crystal, symmetry, functional, ΔHf [eV atom⁻¹], expt.
CrSb₂, "Pnnm, No. 58", r²SCAN+rVV10, -0.09, -
alpha-GeSe, "Pnma, No. 62", r²SCAN, -0.20, "formation enthalpy -50.3 kJ/mol, or -0.261 eV/atom (298.15 K, fluorine combustion calorimetry)"
L21-Ni₂TiAl, -, r²SCAN+D4, -0.64, -
chalcopyrite ZnSiP₂, "I4̄2d, No. 122", r²SCAN+D3, -0.40, "formation enthalpy -123.9 kJ/mol, or -0.321 eV/atom"
K₃Cu₃Th₂S₇, "Cmcm, No. 63", B3LYP, -1.58, -
antifluorite Na₂O, -, r²SCANh, -1.35, "formation enthalpy -418 kJ/mol, or -1.444 eV/atom (C1 (antifluorite), 298 K)"
CsCeCdSe3, Cmcm, DFT-LDA, -1.27, -
alpha-MnS, "Fm3̄m, No. 225", GGA-PBE, -0.53, "formation enthalpy -214 kJ/mol, or -1.11 eV/atom (298 K, thermochemical tables)"
Ru₃Sn₇, "Im3̄m, No. 229", rev-vdW-DF2, -0.19, -
PtSe₂, "P3̄m1, No. 164", "r²SCAN, corrected for spin-orbit coupling", -0.45, -
In(OH)3, R-3, r²SCAN, -1.37, In(OH)3 (Im-3): formation enthalpy -895 kJ/mol (298 K)
skutterudite CeRu₄P₁₂, -, RPBE, -0.65, -
inverse spinel NiFe₂O₄, "Imma, No. 74", optB88-vdW, -1.37, "NiFe2O4 (alloy, Fd-3m): formation enthalpy -1071 kJ/mol (298.15 K, assessed experimental thermochemistry)"
Hg3AsS4Cl, P63mc, r²SCAN, -0.33, -
LBO (LiB₃O₅), -, vdW-DF2, -2.64, "formation enthalpy -2335.9 kJ/mol (orthorhombic, 298 K)"
La₂Hf₂O₇ pyrochlore, -, GGA-PBE, -3.53, -